[DFT-PBE] CsSnI2Br in Imma, C2/m order: volume = 47.5 Å³ per atom
[RPBE] Ti in Im-3m: volume = 17.8 Å³ per atom [experimental value: volume = 17.68 Å³/atom (298 K, diffraction)]
[DFT-PBE] AlAsO4 in P3121, +2% biaxial strain in the (0001) plane: volume = 15.0 Å³ per atom [experimental value: unstrained AlAsO4 (P3121): volume = 13.66 Å³/atom (diffraction)]
[CHGNet 0.3.0 (machine-learned potential)] MoWO5 in Amm2: volume = 14.2 Å³ per atom